| compound | space group | system | theory | remark | result | lab value |
|---|---|---|---|---|---|---|
| EuSe2 | I4/mcm, No. 140 | - | DFT-PBE | - | unit cell dimension c 7.717 Å | a = 6.396, c = 7.859 Å (tetragonal, single crystal, 273 K, single-crystal X-ray diffraction) |
| rock-salt PbSe | - | - | PBE0 | - | electronic dielectric constant 15.5 | electronic permittivity 22.9 (low temperature) |
| quartz-type GeO2 | - | - | DFT-HSE06 | - | enthalpy of formation -1.68 eV/atom | formation enthalpy -551 kJ/mol (hexagonal, 298 K) |
| galena (PbS) | Fm-3m | - | DFT-HSE06 | - | enthalpy of formation -0.57 eV/atom | formation enthalpy -100.4 kJ/mol (298 K) |
| Ba4Ag3Ge20 | Pm-3n, No. 223 | - | BLYP | - | P-wave velocity 3.36 km/s; transverse sound velocity 1.66 km/s; characteristic Debye temperature Θ 186 K | Debye temperature 323 K (type-I clathrate, calorimetric, heat capacity) |
| PrNi5 | P6/mmm, No. 191 | - | DFT-r2SCAN | 4f moments left out | net magnetization 0.31 μB/atom | - |
| corundum-type V2O3 | R-3c | - | rev-vdW-DF2 | - | spin contribution to the V magnetic moment 1.06 μ_B | ordered moment 1.2 μB (for V) |
| TiAu2 | I4/mmm, No. 139 | - | DFT (LDA) | - | unit-cell parameter a 3.387 Å; unit cell dimension c 8.372 Å | a = 3.43 Å |
| Ca4LaO(BO3)3 | Cm, No. 8 | - | optB88-vdW | - | theoretical band gap 4.42 eV | - |
| Er3Al5O12 garnet | - | - | PBE+D3 | - | enthalpy of formation -3.35 eV/atom | - |
| orthorhombic perovskite NaMnF3 | - | - | BLYP | - | unit-cell parameter a 5.836 Å; length of lattice vector b 8.160 Å; unit cell dimension c 5.636 Å | a = 5.747, b = 8.004, c = 5.548 Å (diffraction, on the paper's own axes) |
| chalcopyrite CuGaS2 | I-42d | on the r2SCAN structure | r²SCAN with independent particles and r²SCAN's gap, where absorption reaches 1 per μm | - | theoretical optical bandgap (Eg^opt) 1.41 eV | band gap 2.4 eV (chalcopyrite, 300 K) |
| CsLu7Se11 | Cmce | - | DFT-r2SCAN | - | unit-cell parameter a 15.968 Å; length of lattice vector b 13.916 Å; unit cell dimension c 19.604 Å | a = 15.849, b = 13.858, c = 19.509 Å (293 K, diffraction, on the paper's own axes) |
| Cd12Ge17B8O58 | P-4 | - | DFT (LDA) | - | enthalpy of formation -2.00 eV/atom | - |
| orthorhombic SiP | Cmc21 | - | DFT (LDA) | - | theoretical band gap 0.86 eV | band gap 1.71 eV |
| ZnSO4·7H2O | P2_12_12_1, No. 19 | - | revPBE+D3 | - | elastic stiffness constant C33 34.9 GPa; elastic stiffness constant C44 12.0 GPa; elastic stiffness constant C66 18.6 GPa | - |